formula  symmetry  case  functional  remark  result  experiment
Ga3In4P6As  Cm, monoclinic  V_In (q = 0) (site 2 of 4), 42-atom cell  OFR2  -  maximum local spin moment 0.167 Bohr magnetons  -
strontium magnesium zinc germanide (SrMgZnGe2)  I-4m2, tetragonal  (100) slab, 10.9 Å film  r2SCAN+SOC  -  work function 3.6 eV  -
scandium cobalt telluride (Sc5Co2Te)  Fmmm, orthorhombic  vanadium on the Sc site (4-fold site), 1 in 20  HSE06  -  energy of substitution 0.2 eV  -
YbPd3Pt2 intermetallic  Cmmm, orthorhombic  -  PBEsol  doubtful: two programs disagree under PBEsol  D(E) averaged from about 0.4 eV below to about 0.4 eV above EF 0.735 states/eV per atom  -
lithium niobium telluride (LiNbTe2)  P63/mmc, hexagonal  vanadium on the Nb site, 1 in 8  PBEsol  -  energy of substitution 0.7 eV  -
AuAsTe(110) surface  P21/c, monoclinic  8.4 Å film  r2SCAN  -  calculated smallest direct gap 0.368 eV  -
CoPt2Cu intermetallic  R3m, rhombohedral  (11-20) slab, 6.7 Å film  PBEsol  -  D(E) averaged from about 0.2 eV below to about 0.2 eV above EF 1.003 states/eV per atom; spin polarisation near the Fermi level -30.17 %; maximum local spin moment 2.012 Bohr magnetons  -
yttrium nickel antimonide (YNi4Sb2)  P42/mnm, tetragonal  (100) slab, 7.4 Å film  PBEsol  -  specific surface energy 1.5 J/m²  -
Ta2VW3  P4/mmm  (110) surface, 4.5 Å film  HSE12s  doubtful: it includes the strain energy of another functional's geometry  specific surface energy 3.3 J/m²  -
barium lanthanum niobium oxide (Ba2LaNbO6)  C2/m, monoclinic  Sr_Ba, 1 in 6  r2SCAN  -  lattice parameter a 10.47 angstrom; b lattice parameter 6.081 angstrom; unit-cell edge length c 6.138 angstrom; doped-site bond distance d_avg, averaged over the 5 nearest neighbours 2.604 angstrom; change in average atomic volume -1.030 %  -
Ag2SbTe2Se  Cmc21, orthorhombic  -  r2SCAN  -  lattice parameter a 12.57 angstrom; b lattice parameter 7.268 angstrom; unit-cell edge length c 8.089 angstrom; ρ_calc 6.039 g cm⁻³; average distance from each atom to its closest neighbor 2.647 angstrom; minimum nearest-neighbour distance 2.555 angstrom  -
hafnium silicide (Hf3Si2)  P4/mbm, tetragonal  (101) slab, 8.0 Å film  PBEsol  -  specific surface energy 2.6 J/m²  -
potassium thallium bromide (K2TlBr3)  Immm, orthorhombic  (001) slab, 7.0 Å film  WC  doubtful: it includes the strain energy of another functional's geometry  specific surface energy 0.2 J/m²  -
thallium technetium chloride (Tl2TcCl6)  Fm-3m, cubic  Tc_Tl (q = 0), 36-atom cell  r2SCAN  doubtful: the cell's symmetry or starting geometry may have kept it from a lower structure  average outward displacement of the defect's nearest neighbors -0.282 angstrom; max. displacement of host atoms 0.288 angstrom  -
magnesium cadmium selenide (MgCd2Se3)  P-3m1, trigonal  (10-10) slab, 10.3 Å film  TASK  -  calculated smallest direct gap 1.372 eV  -
Ti4NiAgAl6 intermetallic  Imm2, orthorhombic  -  r2SCAN-L  -  D(E) averaged from about 0.4 eV below to about 0.4 eV above EF 0.688 states/eV per atom  -
Ca5Pb3 intermetallic  P63/mcm, hexagonal  In_Pb, 1 in 12  HSE12s  -  D(E) averaged from about 0.4 eV below to about 0.4 eV above EF 0.475 states/eV per atom  -
Ba4Mg5La intermetallic  P4/mmm, tetragonal  (110) slab, 8.9 Å film  SOGGA  -  D(E) averaged from about 0.2 eV below to about 0.2 eV above EF 1.306 states/eV per atom  -
FePtPd3Ni3 intermetallic  P-4m2, tetragonal  Ga_Ni (next to 4 Ni, 4 Pd and 4 Pt), 1 in 12  BEEF-vdW  -  D(E) averaged from about 0.4 eV below to about 0.4 eV above EF 1.116 states/eV per atom; spin polarisation near the Fermi level -49.35 %; total spin magnetic moment of the cell 22.99 Bohr magnetons; maximum local spin moment 3.091 Bohr magnetons  -
Ir4RhAl5  P4/mmm  (110) surface, 4.2 Å film  LDA  doubtful: it includes the strain energy of another functional's geometry  specific surface energy 2.7 J/m²  -
manganese zinc tungsten oxide (MnZn2WO6)  R3, rhombohedral  Mn_Zn (q = 0) (6-fold site), 40-atom cell  r2SCAN  not the ground state  calculated width of the largest electronic gap close to EF 1.314 eV; calculated HOMO-LUMO energy gap ΔEHL 1.314 eV  -
In2K2I5Br  P1, triclinic  -  r2SCAN  -  CBM effective mass 0.39 m_e  -
Pd6Au5Al intermetallic  Immm, orthorhombic  -  MACE-MPA-0 (machine-learned potential)  -  mean atomic volume 16 Å^3/atom  -
chalcopyrite CdGeAs2  I-42d  Sc substituting for Cd, 1 in 10  r2SCAN  -  energy of substitution -0.7 eV  -
HgK2GeSe4(100) surface  I-42m, tetragonal  15.9 Å film  LDA  -  ionization potential 5.7 eV  -
LaCo2Zn5 intermetallic  Immm, orthorhombic  (010) slab, 3.6 Å film  HSE12s  doubtful: it includes the strain energy of another functional's geometry  specific surface energy 1.2 J/m²  -
open-framework Si (Si24)  -  Na_Si (site 2 of 3), 1 in 36  PBEsol  -  total spin magnetic moment of the cell 1 Bohr magnetons; maximum local spin moment 0.167 Bohr magnetons  -
yttrium chromium oxide (YCrO4)  I41/amd, tetragonal  -  PBEsol  -  mean atomic volume 13 Å^3/atom  volume = 13.17 Å³/atom (diffraction)
rock-salt CdS  Fm-3m, cubic  As_Cd, 1 in 27  r2SCAN  -  calculated width of the largest electronic gap close to EF 1.084 eV; calculated HOMO-LUMO energy gap ΔEHL 0.000 eV  undoped CdS (wurtzite, P63mc): band gap = 2.58 eV (exciton reflectance)
fcc Ir(311) surface  -  6.9 Å film  MEAM (force field)  -  specific surface energy 3.1 J/m²  -
hafnium vanadium oxide (HfV2O6)  C2/m, monoclinic  -  r2SCAN  -  maximum local spin moment 0.798 Bohr magnetons  -
cesium gallium chloride (CsGaCl3)  P-1, triclinic  -  SevenNet-l3i5 (machine-learned potential)  -  incompressibility 7 GPa  -